When V2AlC (P63/mmc) is measured, the bulk modulus is 201 GPa (powder, synchrotron X-ray diffraction in diamond-anvil cell). We ran vdW-DF2 on 211 MAX phase vanadium aluminium carbide and found that its bulk modulus B0 is 154 GPa.
Experimentally, OsB2 (Pmmn) has a bulk modulus of 343 GPa (equation of state). We ran vdW-DF2 on orthorhombic osmium diboride and found that its bulk modulus B0 is 267 GPa.
In experiments on Tc (P63/mmc), the bulk modulus is 281 GPa. When hcp technetium is calculated with r2SCAN+rVV10, the bulk modulus B0 is 327 GPa.
When LiF (Fm-3m) is measured, the bulk modulus is 67.1 GPa (NaCl structure, 298 K, adiabatic). When griceite (lithium fluoride) is calculated with DFT-PBEsol, the bulk modulus B0 is 72 GPa.
We ran vdW-DF2 on W5B21 [P6_3/m] and found that its bulk modulus B0 is 258 GPa.
When SrTiO3 (Pm-3m) is measured, the bulk modulus is 174.1 GPa (perovskite, cubic, 298 K, adiabatic, from single-crystal elastic constants, ultrasonic pulse). When cubic strontium titanium oxide [Pm-3m] is calculated with LAK, the bulk modulus B0 is 187 GPa.
In the lab, CaIrO3 (Cmcm) shows a bulk modulus of 180.2 GPa (powder, in situ x-ray diffraction under pressure). We ran PBEsol, Reuss's bound at 300 K, on the crystal relaxed again in that on post-perovskite calcium iridate and found that its bulk modulus B0 is 165 GPa.
As measured, CeOs4P12 (Im-3) has a bulk modulus of 150 GPa (filled skutterudite, LaFe4P12 type, x-ray diffraction). We ran OFR2 on CeOs4P12 [Im-3] and found that its bulk modulus B0 is 185 GPa.
As measured, CdSe (P63mc) has a bulk modulus of 53 GPa. When wurtzite cadmium(II) selenide [P6_3mc] is calculated with vdW-DF3-opt2, the bulk modulus B0 is 49 GPa.
Experimentally, NaMgF3 (Pnma) has a bulk modulus of 75.7 GPa (orthorhombic perovskite, single crystal, 298 K, adiabatic). When sodium magnesium trifluoride [Pnma] is calculated with vdW-DF-cx, the bulk modulus B0 is 69 GPa.
When MgEu9B20O41S2 [P6_3/m] is calculated with PBEsol, Reuss's bound at 300 K, on the crystal relaxed again in that, the bulk modulus B0 is 125 GPa.
In experiments on ZnSe (F-43m), the bulk modulus is 62.4 GPa (zincblende). When sphalerite zinc(II) selenide is calculated with revPBE, the bulk modulus B0 is 52 GPa.
As measured, Hf3N4 (I-43d) has a bulk modulus of 227 GPa (powder, compression measurements). We ran AM05 on cubic trihafnium tetranitride [I-43d] and found that its bulk modulus B0 is 260 GPa.
In the lab, Os (P63/mmc) shows a bulk modulus of 395 GPa (hexagonal, helium pressure medium, high-pressure X-ray diffraction). We ran HSEsol on osmium [P6_3/mmc] and found that its bulk modulus B0 is 478 GPa.
When perovskite sodium trifluoromanganate is calculated with vdW-DF-cx, the bulk modulus B0 is 61 GPa.
Experiment gives CdF2 (Fm-3m) a bulk modulus of 105.4 GPa (adiabatic). We ran RPA on cubic cadmium(II) fluoride (single point on the r2SCAN geometry) and found that its bulk modulus B0 is 118 GPa.
When monoclinic Cu2GeS3 [Cc] is calculated with DFT-r2SCAN, the bulk modulus B0 is 82 GPa.
Experimentally, Mg3Bi2 (P-3m1) has a bulk modulus of 37 GPa (trigonal CaAl2Si2-type, 300 K, equation of state fit to powder XRD). When α-trimagnesium dibismuthide [P-3m1] is calculated with MS2, the bulk modulus B0 is 41 GPa.
Measurements on FeOCl (Pmmn) find a bulk modulus of 45 GPa (FeOCl type, 6 K, XRD equation of state). When FeOCl [Pmmn] is calculated with optB86b-vdW, Reuss's bound, as under hydrostatic pressure, the bulk modulus B0 is 30 GPa.
We ran DFT-PBE on BaZnF4 [Cmc21] and found that its bulk modulus B0 is 56 GPa.
In experiments on KTaO3 (Pm-3m), the bulk modulus is 235 GPa (cubic perovskite, adiabatic). When KTaO3 [Pm-3m] is calculated with DFT-r2SCAN, the bulk modulus B0 is 209 GPa.
When NbFeSb [F-43m] is calculated with HSE06+D3, the bulk modulus B0 is 212 GPa.
Experiment gives VB2 (P6/mmm) a bulk modulus of 262 GPa (high-pressure X-ray diffraction). When hexagonal vanadium diboride is calculated with AM05, the bulk modulus B0 is 304 GPa.
As measured, Al2Gd (Fd-3m) has a bulk modulus of 80 GPa. When Al2Gd [Fd-3m] is calculated with PET-OMat, Reuss's bound at 300 K, on a structure that the potential relaxed and DFT didn't, the bulk modulus B0 is 71 GPa.